Computed values

Formula & Symmetry & System & Functional & Remark & Result & lab value \\
\hline
Bi$_{12}$SnO$_{20}$ & I23 & P-for-O substitution (P$_{O}$) (3-fold site), sublattice concentration 1/20 & LDA & - & theoretical largest eigenvalue gap in the neighborhood of the Fermi level 1.253 eV; theoretical E$_{LUMO}$ − E$_{HOMO}$ 0.162 eV & undoped Bi12SnO20 (I23): band gap 2.86 eV (powder, 295 K, diffuse reflectance) \\
Mn$_2$Co$_3$Si(010) surface & Cmmm & film thickness 6.0 Å & PBEsol & - & total magnetic moment per atom 1.41 μB/atom & - \\
YPd$_2$Al$_3$ & P6/mmm & neutral Y vacancy (V$_{Y}$), 54-atom cell, chemical potentials of the pure elements & r2SCAN & - & E$_f$ 4.86 eV & - \\
MgSc2Au & P4/mmm & Ag substituting for Mg, 25% Ag & r2SCAN+SOC & - & electronic density of states near the Fermi level (within about 0.4 eV) 0.624 states/eV per atom & - \\
Sr5S4Se & C2/m & (100) surface, 12.3 Å film & HSE06 & - & surface energy σ 1.15 J/m2 & - \\
B2 VRu & Pm-3m & Re substituting for V, 1 in 16 & TM & doubtful: it includes the strain energy of another functional's geometry & substitution energy E$_{sub}$ 1.06 eV & - \\
ordered In$_{0.625}$Ga$_{0.375}$ & Fmmm & - & PBEsol & - & electronic density of states near the Fermi level (within about 0.4 eV) 0.433 states/eV per atom; polycrystalline shear modulus in the Voigt-Reuss-Hill approximation 8.34 GPa; Young's modulus (Voigt–Reuss–Hill average) 23.68 GPa; highest Γ-point phonon frequency of the simulation cell 148.5 cm-1; ν$_{VRH}$ 0.420; isotropic aggregate V$_P$ 2.908 km/s & - \\
zeta′-Au$_5$Sn & - & vanadium-for-Sn substitution, sublattice concentration 1/4 & r2SCAN+D3(BJ)-ATM & doubtful & substitution energy E$_{sub}$ 0.14 eV & - \\
AlPS4 & C2/m & - & HSE06+D3 & - & average layer-to-layer distance 6.329 Å & - \\
Fe$_3$S(100) surface & I-4 & film thickness 8.9 Å & PBEsol & - & total magnetic moment per atom 1.49 μB/atom & - \\
Sr4Ga3Ge & Pmm2 & Ca substituting for Sr (next to 5 Ga and 2 Ge), 1 in 16 & PET-OMAD-S (machine-learned potential) & - & substitution energy E$_{sub}$ -0.04 eV & - \\
CaZrSi$_2$O$_7$ & C2 & Bi-for-Si substitution (Bi$_{Si}$), sublattice concentration 1/6 & PBEsol & - & total magnetic moment per cell 1 μB; maximum local spin moment 0.240 μB & - \\
ordered Zr$_{0.25}$Ti$_{0.75}$Ni$_2$ & Immm & - & PET-OMat-S (machine-learned potential) & - & heat of formation -0.39 eV/atom & - \\
ZrTaIr$_2$ & P4/mmm & neutral Ir vacancy (V$_{Ir}$), 32-atom supercell & HSE12s & - & electronic density of states near the Fermi level (within about 0.4 eV) 0.540 states/eV per atom & - \\
Mo$_2$CoNi(100) surface & I4/mmm & film thickness 7.4 Å & r2SCAN & - & surface energy σ 2.88 J/m2 & - \\
Ti$_4$RuFe$_3$(110) surface & P4/mmm & film thickness 8.4 Å & SevenNet-0 (machine-learned potential) & - & surface energy σ 1.84 J/m2 & - \\
Ba$_2$Rh$_5$Ge$_4$ & Fmmm & neutral Rh-on-Ge antisite defect (Rh$_{Ge}$), 33-atom cell, chemical potentials of the pure elements & revTPSS & doubtful: it includes the strain energy of another functional's geometry & E$_f$ 2.38 eV & - \\
SrP$_4$ & P2$_1$/c & neutral P interstitial (P$_{i}$), 30-atom cell, P-rich growth conditions & PBEsol & doubtful & E$_f$ 0.86 eV & - \\
Pt$_5$B$_2$ & C2/c & - & PBEsol & without LO-TO splitting & highest optical phonon frequency at Γ 627 cm-1 & - \\
MnFeAl$_2$ & Fm-3m & - & optPBE-vdW & - & lowest optical-branch frequency at the BZ center (negative for an imaginary mode) 201.6 cm-1 & - \\
MgS & Cmc2$_1$ & - & LAK & - & effective mass of electrons 0.29 mₑ & - \\
In$_7$AlP$_4$As$_4$ & Pm & neutral In vacancy (V$_{In}$) (site 5 of 7), 32-atom supercell & HSE06 & doubtful: a missing or small moment may come from starting with too little spin, or none & theoretical E$_{LUMO}$ − E$_{HOMO}$ 0.000 eV & - \\
Bi$_2$Sb$_2$S$_2$TeSe$_3$ & Cm & - & SCAN & doubtful: it includes the strain energy of another functional's geometry & heat of formation -0.21 eV/atom & - \\
Fe$_4$Pt$_5$Ni$_4$ & I4/m & - & r2SCAN & - & cell volume per atom 13.1 A^3/atom & - \\
PtSbSe & P213 & (001) surface, 9.5 Å film & r2SCAN & - & electron work function 4.78 eV & - \\
La5Se4S & I4/mmm & - & TASK & - & electronic density of states near the Fermi level (within about 0.2 eV) 0.529 states/eV per atom & - \\
In$_2$STe$_2$ & Fdd2 & neutral Ne interstitial (Ne$_{i}$), 30-atom supercell & HSE06 & - & theoretical largest eigenvalue gap in the neighborhood of the Fermi level 1.861 eV; theoretical E$_{LUMO}$ − E$_{HOMO}$ 1.861 eV & - \\
Zr2Te & C2/m & (100) surface, 7.6 Å film & r2SCAN & - & theoretical band gap 0.00 eV & - \\
Nb$_2$MoGa$_2$ & P4/mbm & - & optB88-vdW & - & electronic density of states near the Fermi level (within about 0.2 eV) 0.377 states/eV per atom & - \\
CrMn$_2$Si & Fm-3m & Cd-for-Mn substitution (Cd$_{Mn}$), sublattice concentration 1/16 & HSE06 & - & substitution energy E$_{sub}$ 2.92 eV & - \\
Ag$_2$MnCr$_2$S$_6$(010) surface & C2/m & film thickness 10.2 Å & r2SCAN+rVV10 & - & EA 4.91 eV & - \\
Nb2O2F3 & C2/c & - & PBEsol & - & electronic density of states near the Fermi level (within about 0.4 eV) 0.398 states/eV per atom & - \\